Calculated properties

According to DFT (PBEsol), CdZn4Se2Te3 in R3m (uniaxial ε_[1-100] = +2%, ε⊥ = 0) has an E(ε) − E(0) of 2.726 meV/atom and a uniaxial normal stress (compression negative) of 1.608 GPa.
According to DFT (PBEsol), Ba2CoGa in R3m ([11-20] axis strained uniaxially by +0.5%) (remark: doubtful) has an average Fermi velocity of 2.077 10⁵ m/s.
At the DFT (PBEsol) level, HgZn3Te4 in Cm shows a me* of 0.05 m_e.
According to HSEsol+SOC, SrPbCu2O2Se2 in P3m1 (in the unit cell of SrPbCu2O2S2) has a calculated E_gap of 0.00 eV.
According to HSE06 hybrid DFT, chalcopyrite zinc tin phosphide in I-42d ([001] axis strained uniaxially by +1.6%) has a mean ε_trans of -0.513 %.
According to HSE06 hybrid DFT, Ru3Ni in Pmm2 has a calculated E_gap of 0.00 eV.
According to rVV10, HP1-silicon disulfide in P21/c ([010] axis strained uniaxially by +0.8%) has a lowest q = 0 optical phonon frequency ν_opt (minus sign if imaginary) of 80.27 cm^-1.
At the HISS+SOC level, In3Al3As4Sb2 in Cm shows a mh* (harmonic average over directions) of 0.199 m_e.
At the r2SCAN meta-GGA level, CsRb2KI4 in Cmmm shows a mean clamped-ion dielectric constant of 2.667 and a long-wavelength refractive index n∞ averaged over polarisation directions of 1.633.
At the DFT (PBEsol) level, La2Pd4PtAu3Ag2 in Pm shows a bulk modulus of 139 GPa.
At the BLYP level, stannite copper cadmium tin selenide shows an atomic volume of 27.2 Å³ per atom. Experiment gives it a volume of 24.26 Å³/atom (diffraction).
At the HSE06 hybrid DFT level, InAl2PAs2 in Immm shows an atomic volume of 18.9 Å³ per atom.